DFT results

BeClH (Cmc2_1)
functional: r2SCAN+rVV10
shear modulus: 17 GPa
Young's modulus: 40 GPa

BaNbO6SrZr (F-43m)
functional: r2SCAN
shear modulus: 92 GPa
Young's modulus: 234 GPa

stannous telluride (Pnma)
functional: r2SCAN+rVV10
shear modulus: 16 GPa
Young's modulus: 39 GPa
experiment: SnTe (Fm-3m): shear modulus = 19.7 GPa (ultrasonic pulse echo), Young's modulus = 51.2 GPa (ultrasonic pulse echo)

SrTi2O5 (C2)
functional: r2SCAN
shear modulus: 65 GPa
Young's modulus: 169 GPa

NiCu7 (Fm-3m)
functional: r2SCAN
shear modulus: 64 GPa
Young's modulus: 170 GPa

CoTaTe5 (Cmcm)
functional: r2SCAN+rVV10
shear modulus: 22 GPa
Young's modulus: 57 GPa

Bi4Na2O7 (P-1)
functional: r2SCAN+rVV10
shear modulus: 11 GPa
Young's modulus: 29 GPa

CdHg2MgS4 (I-42m)
functional: r2SCAN+rVV10
shear modulus: 15 GPa
Young's modulus: 42 GPa

Ag2O6TeTi (R3)
functional: r2SCAN+rVV10
shear modulus: 16 GPa
Young's modulus: 46 GPa

neodymium aluminum oxide (R-3c)
functional: r2SCAN
shear modulus: 128 GPa
Young's modulus: 318 GPa

C4Ta3Zr (Cmmm)
functional: r2SCAN
shear modulus: 222 GPa
Young's modulus: 538 GPa

rutile germanium(IV) oxide (P4_2/mnm)
functional: r2SCAN
shear modulus: 149 GPa
Young's modulus: 373 GPa
experiment: shear modulus = 150 GPa (tetragonal, isotropic average), Young's modulus = 378 GPa (tetragonal)

Bi2CoY6 (Imm2)
functional: r2SCAN+rVV10
shear modulus: 35 GPa
Young's modulus: 87 GPa

RuIr4 (I4/m)
functional: r2SCAN
shear modulus: 246 GPa
Young's modulus: 605 GPa

Bi2ZnZr6 (P-62m)
functional: r2SCAN
shear modulus: 58 GPa
Young's modulus: 148 GPa

FGdHI (R-3m)
functional: r2SCAN
shear modulus: 16 GPa
Young's modulus: 39 GPa

NiO6Sb2Tc (C2/c)
functional: r2SCAN+U
shear modulus: 56 GPa
Young's modulus: 140 GPa

PbSnTe2 (P4/mmm)
functional: r2SCAN+rVV10
shear modulus: 29 GPa
Young's modulus: 73 GPa

TlSn2Se3 (Immm)
functional: r2SCAN+rVV10
shear modulus: 17 GPa
Young's modulus: 46 GPa

Ni2In-type GaMnNi
functional: r2SCAN
shear modulus: 67 GPa
Young's modulus: 174 GPa

Ni4W (I4/m)
functional: r2SCAN
shear modulus: 105 GPa
Young's modulus: 279 GPa
experiment: Ni4W (alloy, Fm-3m): Young's modulus = 253 GPa (film, nanoindentation)

In3Te2 (R-3m)
functional: r2SCAN
shear modulus: 9 GPa
Young's modulus: 23 GPa

TmRhGe (Pnma)
functional: r2SCAN
shear modulus: 63 GPa
Young's modulus: 164 GPa

Cu2Ga4Ho3 (P3m1)
functional: r2SCAN
shear modulus: 52 GPa
Young's modulus: 130 GPa